DFT results

1. Ru₄NiAl₅ in #12: DFT (LDA) average DOS within approximately ±0.2 eV of the Fermi level 0.537 states/eV per atom
2. TiCu₂Al in #123: DFT (PBEsol) mean atomic volume 13 Å^3/atom; vs experiment: TiCu2Al (Fm-3m): volume = 13.66 Å³/atom (diffraction)
3. SnHg₅Se₃TeS₂ in #8: DFT (PBEsol) average DOS within approximately ±0.4 eV of the Fermi level 0.261 states/eV per atom
4. BaFeSO6 in P312: hybrid DFT (HSE06) mean atomic volume 12 Å^3/atom
5. SnZnSe₂, nanosheet: HSE06@PBE (remark: doubtful) electron affinity χ 3.8 eV
6. TaCo₂Ni in #119, [100], [001] shear strain component = +4.5%: DFT (r2SCAN) average DOS within approximately ±0.2 eV of the Fermi level 0.506 states/eV per atom, average Fermi velocity 3.742 10⁵ m/s, spin polarization near EF -34.51 %, maximum local spin moment 1.419 Bohr magnetons, ΔE vs. the undeformed cell 11.37 meV per atom, shear stress 6.649 GPa
7. AlGaSnBi₂ in #129: PBEsol+D3(BJ) (remark: doubtful: it includes the strain energy of another functional's geometry) formation energy from the elements 0.1 eV atom⁻¹
8. La₂Nb₂SiO₉ in #12: SevenNet-0 (machine-learned potential) mean atomic volume 13 Å^3/atom
9. CrPS₃ in #12, using the CrPSe₃ cell parameters: hybrid DFT (HSE06) magnetic moment 0.6 μB/atom
10. CrCo in #62, under 20 GPa: optB86b-vdW average DOS within approximately ±0.2 eV of the Fermi level 1.091 states/eV per atom
11. Sc5GeSeS4 in C2/m, +1.2% biaxial strain in the (010) plane: r2SCAN+SOC average DOS within approximately ±0.4 eV of the Fermi level 0.227 states/eV per atom
12. TiMoHfO₉ in #99, using the TiMoIrO₉ cell parameters: HISS magnetic moment 0.3 μB/atom